DFT results

formula & symmetry & case & method & remark & result & experiment \\
\hline
rock-salt CaO & Fm-3m & - & DFT (PBE) & - & computed band gap 3.54 eV & band gap = 6.9 eV (rocksalt) \\
rhombohedral NaNCS & R3m, rhombohedral & - & DFT (PBEsol) & doubtful: the cell is unstable against strain in DFT & elastic constant C$_{11}$ 20.27 GPa; elastic constant C$_{12}$ 13.60 GPa; elastic constant C$_{13}$ 15.73 GPa; elastic constant C$_{33}$ 60.41 GPa; elastic constant C$_{44}$ -4.64 GPa & - \\
defect chalcopyrite zinc aluminum selenide & - & - & DFT (PBEsol) & without LO-TO splitting & highest-frequency Γ mode without LO–TO splitting 373 1/cm & - \\
rhombohedral ZrSiC$_{2}$ & R3m, rhombohedral & - & r2SCAN meta-GGA & - & calculated density 4.456 g/cm³; average distance from each atom to its closest neighbor 1.973 angstrom; length of lattice vector a 3.309 angstrom; length of lattice vector c 16.90 angstrom; ⟨d⟩ from the Zr site to its 4 NNs 2.153 angstrom & - \\
tetragonal ordered AlP$_{0.5}$As$_{0.5}$ & I$\bar{4}$2d, tetragonal & - & DFT-LDA & - & E$_{f}$ -0.53 eV atom⁻¹ & - \\
fluorite-type PtIn$_{2}$ & - & - & DFT (PBE) & - & V/N 22.8 Å3/atom & volume = 21.48 Å³/atom (diffraction) \\
α-lithium aluminium oxide & R$\bar{3}$m, rhombohedral & - & GW (G0W0 from PBE) & - & computed min. direct gap 9.331 eV & - \\
K2PdF4 & P4/mmm & - & PET-MAD-S 1.6 (machine-learned potential) & - & V/N 18.1 Å3/atom & - \\
cubic MoCu$_{2}$Al & F$\bar{4}$3m, cubic & - & DFT-LDA & - & near-Fermi-level density of states (DOS, window half-width ≈ 0.2 eV) 1.132 states/eV per atom; ⟨v$_{F}$⟩ 2.006 10⁵ m/s; highest spin moment of any atom 0.000 μB & - \\
tetragonal In$_{2}$AlAs$_{2}$Sb & I$\bar{4}$m2, tetragonal & - & r2SCAN+rVV10 & - & computed band gap 0.43 eV & - \\
β1-Cu$_{3}$Al & Fm$\bar{3}$m, cubic & +2.4% biaxial strain in the (001) plane, other dimensions held & PET-OMat-S (machine-learned potential) & without LO-TO splitting & highest-frequency Γ mode without LO–TO splitting 259 1/cm & - \\
hexagonal CuAl & P6$_{3}$/mmc, hexagonal & - & DFT (PBEsol) & - & V/N 13.3 Å3/atom & CuAl (C2/m): volume = 14.03 Å³/atom (diffraction) \\
B20 TcSi & - & - & PET-OMAD-S (machine-learned potential) & - & longitudinal sound speed in the polycrystalline material 6.786 km/s; aggregate shear-wave velocity V$_{S}$ 3.581 km/s; Debye temperature from elastic wave velocities 504.2 K & - \\
iridium & - & +2.25% shear strain between [001] and [110] & DFT (PBEsol) & - & average distance from each atom to its closest neighbor 2.687 angstrom; min. Ir–1NN distance 2.687 angstrom; longest Ir–X distance (X = first-shell neighbor) 2.730 angstrom & - \\
cubic ordered W$_{0.75}$Mo$_{0.25}$ & Pm$\bar{3}$m, cubic & - & r2SCAN meta-GGA & - & calculated density 16.68 g/cm³; average distance from each atom to its closest neighbor 2.835 angstrom; length of lattice vector a 4.010 angstrom; ⟨d⟩ from the Mo site to its 12 NNs 2.835 angstrom & - \\
cubic double perovskite PMW & - & - & DFT-LDA & - & effective mass of electrons 0.91 m_e & - \\
rock-salt lithium chloride & Fm$\bar{3}$m, cubic & - & WC & - & effective mass of electrons 0.43 m_e & - \\
trigonal SrGaGeH & P3m1, trigonal & - & DFT (PBEsol) & - & B$_{0}$ 52 GPa & - \\
palladium & - & +2.25% biaxial strain in the (001) plane, other dimensions held & DFT (PBEsol) & - & phonon-limited in-plane resistivity ρ$_{ab}$ at room temperature 9.944 μΩ·cm; c-axis resistivity due to electron-phonon scattering at room temperature 10.25 μΩ·cm; λ 0.380; electronic mean free path ℓ at room temperature 6.534 nm & unstrained Pd (Fm-3m): resistivity = 10.73 μΩ cm (polycrystal, 298 K); unstrained Pd (fcc, Fm-3m): resistivity = 10.8 μΩ cm (273 K) \\
trigonal CdSi$_{2}$ & P$\bar{3}$m1, trigonal & - & DFT (PBEsol) & - & ρλ perpendicular to the c-axis 13.73 10⁻¹⁶ Ω m²; c-axis resistivity scaling figure of merit (ρ$_{0λ}$) 12.92 10⁻¹⁶ Ω m² & - \\
Ta3HfC4 & P4/mmm & - & DFT (PBEsol) & - & calculated density 14.22 g/cm³; average distance from each atom to its closest neighbor 2.227 angstrom; length of lattice vector a 3.167 angstrom; length of lattice vector c 8.960 angstrom; ⟨d⟩ from the Hf site to its 6 NNs 2.249 angstrom & - \\
alpha-elemental tin & - & -2% biaxial strain in the (001) plane & PET-OMAD-S (machine-learned potential) & - & V/N 34.2 Å3/atom & unstrained Sn (Fd-3m): volume = 34.19 Å³/atom (diffraction) \\
RuAg & R-3m & - & DFT (PBEsol) & - & computed band gap 0.00 eV & - \\
CaF2-type platinum dialuminide & - & +1.5% biaxial strain in the (110) plane & PET-OMAD-S (machine-learned potential) & - & wavenumber of the lowest-lying optical phonon at the Brillouin zone centre (negative if imaginary) 227.2 1/cm & - \\